First-principles data

Experimentally, NiFe (P4/mmm) has a volume of 11.49 Å³/atom (diffraction).
Task: estimate the LDA result for L10 NiFe (P4/mmm).
Answer: volume 10 Å³ per atom

Task: estimate the r2SCAN result for B2 MgLi (Pm-3m).
Answer: volume 20 Å³ per atom